Computed values

With PBEsol, we obtain for Cu3 Hg2 Pd1 [No. 164] (remark: without LO-TO splitting) a highest-frequency Γ mode without LO–TO splitting of 183 cm-1.

With rVV10, we obtain for Pd1 Pt1 S8 Sn2 [No. 2] (+3.6% isotropic strain within the (100) plane) (remark: without LO-TO splitting) a highest-frequency Γ mode without LO–TO splitting of 305 cm-1.

Calculations on Cu1 Pt2 Si1 [No. 12] with PBEsol (remark: without LO-TO splitting) yield a highest-frequency Γ mode without LO–TO splitting of 324 cm-1.

With HSE06, we obtain for B1 Nb1 O4 [No. 216] (remark: without LO-TO splitting) a highest-frequency Γ mode without LO–TO splitting of 1160 cm-1.

Calculations on B2 Ba1 Rh3 [No. 191] (-2% isotropic strain within the (0001) plane) with SevenNet-0 (machine-learned potential) (remark: without LO-TO splitting) yield a highest-frequency Γ mode without LO–TO splitting of 446 cm-1.

Calculations on Bi1 Sn1 Te3 [No. 148] with LDA (remark: without LO-TO splitting) yield a highest-frequency Γ mode without LO–TO splitting of 211 cm-1.

Calculations on Pb2HfZrO6 [Imm2] with MACE-MPA-0 (machine-learned potential) (remark: without LO-TO splitting) yield a highest-frequency Γ mode without LO–TO splitting of 718 cm-1.

Calculations on Nb2 Ta1 [No. 12] (uniaxial ε_[100] = +1.5%, ε⊥ = 0) with HSE06 (remark: without LO-TO splitting) yield a highest-frequency Γ mode without LO–TO splitting of 188 cm-1.

With PET-MAD-S 1.6 (machine-learned potential), we obtain for CsCl-type RuAl (remark: without LO-TO splitting) a highest-frequency Γ mode without LO–TO splitting of 320 cm-1.

Calculations on CdGaAsS [R3m] with r²SCAN (remark: without LO-TO splitting) yield a highest-frequency Γ mode without LO–TO splitting of 315 cm-1.

With MACE-MPA-0 (machine-learned potential), we obtain for Cd2 Mn5 Te7 [No. 160] (remark: not the ground state; without LO-TO splitting) a highest-frequency Γ mode without LO–TO splitting of 175 cm-1.

Calculations on As1 Fe3 Ni3 Sb2 [No. 174] with r²SCAN (remark: not the ground state; without LO-TO splitting) yield a highest-frequency Γ mode without LO–TO splitting of 278 cm-1.

Calculations on Ga2 Ge1 Mg1 N4 [No. 121] (under uniaxial strain of -0.5% in the [001] direction) with PET-OMat-S (machine-learned potential) (remark: without LO-TO splitting) yield a highest-frequency Γ mode without LO–TO splitting of 681 cm-1.

With LDA, we obtain for Mg1 Se2 Zn1 [No. 166] (remark: without LO-TO splitting) a highest-frequency Γ mode without LO–TO splitting of 281 cm-1.

Calculations on Mg3TaN3 [Cmcm] (+1% biaxial strain in the (100) plane) with r²SCAN (remark: without LO-TO splitting) yield a highest-frequency Γ mode without LO–TO splitting of 863 cm-1.

With r²SCAN, we obtain for Li3PSe4 [Pmn21] (at 3 GPa) (remark: without LO-TO splitting) a highest-frequency Γ mode without LO–TO splitting of 467 cm-1.

With r²SCAN, we obtain for Ag1 In1 S2 [No. 156] (remark: without LO-TO splitting) a highest-frequency Γ mode without LO–TO splitting of 335 cm-1.

With r²SCAN, we obtain for chalcostibite CuSbS2 [Pnma] (remark: without LO-TO splitting) a highest-frequency Γ mode without LO–TO splitting of 341 cm-1. In the lab, CuSbS2 (chalcostibite, Pnma) shows a highest zone-centre phonon of 335 cm⁻¹ (film, Raman).

With PBEsol, we obtain for In1 Mg1 Sc1 Zn1 [No. 47] (remark: without LO-TO splitting) a highest-frequency Γ mode without LO–TO splitting of 275 cm-1.

Calculations on Zr4AuGaN2 [P-6m2] with MACE-MPA-0 (machine-learned potential) (remark: without LO-TO splitting) yield a highest-frequency Γ mode without LO–TO splitting of 409 cm-1.

Calculations on Cd2Y [Fd-3m] with PBEsol (remark: without LO-TO splitting) yield a highest-frequency Γ mode without LO–TO splitting of 198 cm-1.

Calculations on SiHF3 [Cmc21] (at 1.5 GPa) with rVV10 (remark: without LO-TO splitting) yield a highest-frequency Γ mode without LO–TO splitting of 2355 cm-1.

Calculations on K4 Se1 Te1 [No. 123] with r²SCAN (remark: without LO-TO splitting) yield a highest-frequency Γ mode without LO–TO splitting of 147 cm-1.

With LDA, we obtain for O1 Sn1 [No. 29] (pressure: 6 GPa) (remark: without LO-TO splitting) a highest-frequency Γ mode without LO–TO splitting of 493 cm-1.